Calculated properties

compound & space group & case & method & remark & calculated minimum direct energy gap [eV] & lab value \\
\hline
Ge$_{3}$H & - & 2D sheet, F substitution at the outermost H sites & DFT-PBEsol & - & 0.207 & - \\
ordered Ga$_{0.5}$Al$_{0.5}$As & Pmn2$_{1}$, #31 & - & HSE06@PBE & - & 1.959 & - \\
InI & - & (001) slab, ~12 Å thick & DFT-PBEsol & - & 1.435 & - \\
Al$_{2}$GaP$_{2}$As & P3m1, #156 & (11$\bar{2}$0) surface plane, thickness t = 3.9 Å & DFT (LDA) & - & 2.095 & - \\
HgZnSeTe & R3m, #160 & (11$\bar{2}$0) surface plane, thickness t = 8.8 Å & DFT-PBE & - & 1.078 & - \\
GeS & R3m & - & HSEsol & doubtful: the gap is so narrow that the bands may be crossed or inverted & 0.147 & GeS (Pnma): smallest direct gap = 1.59 eV (single crystal, 295 K, photoreflectance) \\
ordered In$_{0.5}$Ga$_{0.5}$Se & P6$_{3}$mc, #186 & 2D sheet, thickness of 3 layers & PBE+D3 & - & 0.860 & - \\
ferroelectric LiTaO$_{3}$ & R3c, #161 & (11$\bar{2}$0) surface plane, thickness t = 10.3 Å & RPBE & - & 3.361 & bulk LiTaO3 (R3c): smallest direct gap = 4.9 eV (298 K) \\
GeSi$_{2}$N$_{4}$ & P2$_{1}$/m, #11 & (0 1 0) surface plane, thickness t = 5.9 Å & PBE+D3(BJ) & - & 1.692 & - \\
CsAlBr4 & Pnma & (001) surface, 10.3 Å film & HSE06@PBE & - & 5.509 & - \\
ordered Hg$_{0.5}$Zn$_{0.5}$Te & P3m1, #156 & (11$\bar{2}$0) surface plane, thickness t = 4.4 Å & DFT-PBEsol & - & 2.098 & - \\
cubic SrF$_{2}$ & Fm$\bar{3}$m, #225 & (1 1 1) surface plane, thickness t = 10.0 Å & PBE0@PBE & - & 9.234 & - \\
matlockite (PbFCl) & - & (1 0 0) surface plane, thickness t = 6.1 Å & HSE06@PBE & - & 4.522 & bulk PbFCl (P4/nmm): optical gap = 4.59 eV (single crystal, transmission edge) \\
ZrSiC$_{2}$ & P6$_{3}$mc, #186 & (11$\bar{2}$0) surface plane, thickness t = 8.4 Å & HSE06@PBE & - & 1.083 & - \\
InGaO$_{3}$ & - & (100) slab, ≈13-Å-thick layer with the outermost In substituted by Sc, indices in the ordered crystal's lattice basis & DFT-PBEsol & - & 2.381 & - \\
FeAs$_{2}$ & Pnnm, #58 & - & DFT-PBEsol & - & 0.374 & - \\